Computed values

Within r²SCAN+U, bismuth iron indium oxide (BiFeIn2O6) (R3, no. 146) is found to have a cell volume per atom of 12.9 Å³/atom. tin telluride (SnTe) (Pm-3m, no. 221) was studied in r²SCAN+rVV10, where its cell volume per atom equals 28.6 Å³/atom. In the lab, SnTe (Fm-3m) shows a volume of 31.55 Å³/atom (diffraction). calcium palladium oxide (Ca2Pd3O8) (R-3m, no. 166) was studied in r2SCAN meta-GGA, where its cell volume per atom equals 12.9 Å³/atom. niobium vanadium carbide (Nb2V2C3) (C2/m, no. 12) was studied in r2SCAN meta-GGA, where its cell volume per atom equals 11.4 Å³/atom. Within r2SCAN meta-GGA, magnesium platinum fluoride (MgPtF6) (R-3, no. 148) is found to have a cell volume per atom of 12.2 Å³/atom. LiGaW2O8 (P2/c) was studied in r2SCAN meta-GGA, where its cell volume per atom equals 10.7 Å³/atom. NH3 (P213) was studied in r²SCAN+rVV10, where its cell volume per atom equals 7.3 Å³/atom. barium strontium hafnium oxide (BaSr2Hf2O7) (I4/mmm, no. 139) was studied in r2SCAN meta-GGA, where its cell volume per atom equals 15.0 Å³/atom. 6H-RbZnF3 was studied in r2SCAN meta-GGA, where its cell volume per atom equals 14.4 Å³/atom. Measurements on RbZnF3 (P63/mmc) find a volume of 14.50 Å³/atom (diffraction). Within r²SCAN+rVV10, Bi-2234 (Sr2Ca3Bi2Cu4O12) is found to have a cell volume per atom of 13.3 Å³/atom. Within r²SCAN+U, cesium calcium nickel fluoride (Cs4CaNi3F12) (R-3m, no. 166) is found to have a cell volume per atom of 16.8 Å³/atom. the Y-Ru-Rh compound Y6Ru5Rh (Cmmm, no. 65) was studied in r2SCAN meta-GGA, where its cell volume per atom equals 19.6 Å³/atom. aluminum chromium selenide (AlCr4Se8) (F-43m, no. 216) was studied in r2SCAN meta-GGA, where its cell volume per atom equals 21.7 Å³/atom. W3Te4Se2 (P3m1, no. 156) was studied in r²SCAN+rVV10, where its cell volume per atom equals 24.6 Å³/atom. strontium cobalt scandium oxide (Sr3CoScO6) (R-3c, no. 167) was studied in r²SCAN+U, where its cell volume per atom equals 13.0 Å³/atom. Within r²SCAN+rVV10, BiGeTe3 (P-31m, no. 162) is found to have a cell volume per atom of 34.0 Å³/atom.